First-principles data

Q: What does r²SCAN give for monoclinic FeAuSb4 [P2/m]?
A: The average volume per atom is 23 A^3/atom.

Task: estimate the HSE result for Li2TlAsS4 [I-42m].
Answer: average volume per atom 23 A^3/atom

Q: What does GGA-PBEsol give for WMo2CrC4 [Cm]?
A: The average volume per atom is 10 A^3/atom.

Task: estimate the TM result for tetragonal Ba2ScN4 [I4/mmm].
Answer: average volume per atom 18 A^3/atom

Task: estimate the PET-MAD-S 1.6 (machine-learned potential) result for Pd3Cd [Pm-3m].
Answer: average volume per atom 16 A^3/atom

Task: estimate the r2SCAN+D3(BJ) result for C28H24N2O4Se4 [P-1].
Answer: average volume per atom 11 A^3/atom

Q: What does r²SCAN give for tetragonal AgGaTe2 [P-4m2]?
A: The average volume per atom is 31 A^3/atom.
When AgGaTe2 (I-42d) is measured, the volume is 29.51 Å³/atom (diffraction).

Q: What does GGA-PBEsol give for MgPb2Sn3Te5Se [Cm]?
A: The average volume per atom is 30 A^3/atom.

Task: estimate the HSEsol result for trigonal Fe7SnAl4 [P-3m1] (remark: doubtful).
Answer: average volume per atom 13 A^3/atom

Q: What does rVV10 give for triclinic C4H8N2O2Se [P-1] (under 4.5 GPa) (remark: doubtful: the cell isn't fully relaxed)?
A: The average volume per atom is 8 A^3/atom.

Task: estimate the PET-OMat-S (machine-learned potential) result for Ba3Sb2Si2 [Immm].
Answer: average volume per atom 35 A^3/atom

Task: estimate the HSE result for trigonal CsGeBiI6 [P312].
Answer: average volume per atom 52 A^3/atom

Q: What does PET-OMat-S (machine-learned potential) give for monoclinic Pb2Ti4O9F2 [C2/m] (+1% isotropic strain within the (010) plane)?
A: The average volume per atom is 13 A^3/atom.

Q: What does GGA-PBEsol give for tetragonal Sc5InN6 [P4/mmm] (-3% isotropic strain within the (001) plane)?
A: The average volume per atom is 11 A^3/atom.

Q: What does SevenNet-l3i5+D3(BJ) (machine-learned potential) give for monoclinic ordered Cu2Zn0.5Hg0.5GeSSe3 [Cm]?
A: The average volume per atom is 21 A^3/atom.

Task: estimate the PET-OMat-S (machine-learned potential) result for tetragonal MoRh [P4/mmm].
Answer: average volume per atom 15 A^3/atom

Q: What does GGA-PBEsol give for hexagonal Zr6GaP2 [P-62m] (+3% isotropic strain within the (0001) plane)?
A: The average volume per atom is 19 A^3/atom.

Task: estimate the GGA-PBEsol result for tetragonal Pt8Al [I4/mmm] (ε_[001] = -1%, uniaxial).
Answer: average volume per atom 15 A^3/atom

Task: estimate the GGA-PBEsol result for triclinic ScAu3O6 [P-1].
Answer: average volume per atom 13 A^3/atom

Task: estimate the r²SCAN result for trigonal Sr3RuFe2O9 [P-3m1] (+0.5% isotropic strain within the (11-20) plane).
Answer: average volume per atom 12 A^3/atom

Q: What does GGA-PBEsol give for orthorhombic Cu5Ag5Sn2 [Pmmm]?
A: The average volume per atom is 15 A^3/atom.

Task: estimate the PET-OMat-S (machine-learned potential) result for cubic Tl2RhF6 [Fm-3m].
Answer: average volume per atom 18 A^3/atom

Q: What does GGA-PBEsol give for CsCl-type PdAl (ε_[111] = -0.5%, uniaxial)?
A: The average volume per atom is 14 A^3/atom.

Q: What does GGA-PBEsol give for rhombohedral Ta3Ru4Zn [R-3m]?
A: The average volume per atom is 15 A^3/atom.

Q: What does Stillinger-Weber (force field) give for Hg3TeSe2 [Cmc21] (-2% uniaxial strain along [001])?
A: The average volume per atom is 30 A^3/atom.

Task: estimate the GGA-PBEsol result for Na2O [Fd-3m].
Answer: average volume per atom 41 A^3/atom
In experiments on Na2O (Fm-3m), the volume is 14.25 Å³/atom (diffraction).

Task: estimate the vdW-DF result for Pd3Bi2Se2 [C2/m] (+1.5% uniaxial strain along [001]).
Answer: average volume per atom 24 A^3/atom

Q: What does GGA-PBEsol give for sperrylite (PtAs2)?
A: The average volume per atom is 18 A^3/atom.
In experiments on PtAs2 (Pa-3), the volume is 17.71 Å³/atom (diffraction).

Task: estimate the MACE-MPA-0 (machine-learned potential) result for ilmenite-type CuVO3 [R-3].
Answer: average volume per atom 11 A^3/atom

Q: What does PET-MAD-S 1.6 (machine-learned potential) give for TiNb2Mo3 [Cmmm] (+0.75% biaxial strain in the (010) plane)?
A: The average volume per atom is 17 A^3/atom.

Q: What does PET-OMat-S (machine-learned potential) give for monoclinic Ga2Al2N3P [Cm]?
A: The average volume per atom is 13 A^3/atom.

Task: estimate the HSEsol result for tetragonal SrAg2Sn2 [P4/nmm].
Answer: average volume per atom 25 A^3/atom
Measurements on SrAg2Sn2 (I4/mmm) find a volume of 25.58 Å³/atom (diffraction).